{"compound": "ZrGeSb", "space_group": "P4/nmm", "method": "r2SCAN", "magnetization M [μB/atom]": 0.0}
{"compound": "Laves phase CsBi₂", "space_group": "Fd3̄m", "method": "r2SCAN+rVV10", "magnetization M [μB/atom]": 0.0}
{"compound": "rhombohedral Hg₅Te₄S", "space_group": "R3m", "method": "r2SCAN", "magnetization M [μB/atom]": 0.0}
{"compound": "orthorhombic Fe₆GaB₂", "space_group": "Immm", "system": "double counting: fixed, kelvin: 600", "method": "r2SCAN+DMFT at 600 K with a fixed double counting", "magnetic-ion PDOS normalized to the total DOS at the poorer DMFT gap edge (0 when the gap is absent or determined by a wide band) [%]": 0.00}
{"compound": "tetragonal Pd₃Au₅", "space_group": "P4̄m2", "method": "r2SCAN", "shear modulus [GPa]": 38, "Young's modulus [GPa]": 106}
{"compound": "monoclinic In₂Se₅", "space_group": "C2/m", "system": "Mn at the In position (MnIn)", "method": "r2SCAN+rVV10, against HSE06's band edges", "donor ionization energy ΔE_D from the conduction band edge [eV]": 1.25, "E_A − E_V [eV]": 0.28, "depth ΔE of the deepest defect level from the closer of E_c and E_v [eV]": 0.28}
{"compound": "SnSiSe2", "space_group": "Pmc21", "system": "(011) surface", "method": "r2SCAN+rVV10", "surface energy per unit area [J/m2]": 0.4}
{"compound": "chalcopyrite-type AgFeS₂", "method": "r2SCAN", "mass per unit volume [g cm⁻³]": 4.55, "energy above the lowest-energy combination of other phases [meV atom⁻¹]": -30, "cohesive energy [eV per atom]": 3.80, "measured": "density 4.53 g/cm³ (chalcopyrite)"}
{"compound": "rhombohedral Al₂(CN₂)₃", "space_group": "R3̄c", "method": "r2SCAN+rVV10", "mass per unit volume [g cm⁻³]": 2.50, "energy above the lowest-energy combination of other phases [meV atom⁻¹]": 59, "cohesive energy [eV per atom]": 5.97}
{"compound": "tetragonal UIr₂Ge₂", "space_group": "P4/nmm", "method": "r2SCAN", "ΔH_f [eV per atom]": -0.7}
{"compound": "rhombohedral ScWN₃", "space_group": "R3c", "system": "interstitial F atom (Fᵢ)", "method": "r2SCAN", "net spin moment change of the simulation cell after inserting one fluorine atom [μB]": 0.00}
{"compound": "tetragonal TaMo₂", "space_group": "I4/mmm", "method": "r2SCAN+rVV10", "V/N [A^3/atom]": 16}
{"compound": "MgCdSi2As4", "space_group": "I-4", "system": "neutral Cd vacancy, Cd-rich", "method": "r2SCAN+rVV10", "E_form [eV]": 2.7}
{"compound": "orthorhombic BaCu₂Se₂", "method": "r2SCAN+rVV10", "V/N [A^3/atom]": 21, "measured": "volume 21.78 Å³/atom (diffraction)"}
{"compound": "monoclinic CaY₅Bi₆", "space_group": "C2/m", "method": "r2SCAN+rVV10", "ΔH_f [eV per atom]": -1.1}
{"compound": "tetragonal LiAcN", "space_group": "P4/nmm", "method": "r2SCAN+rVV10", "ΔH_f [eV per atom]": -0.9}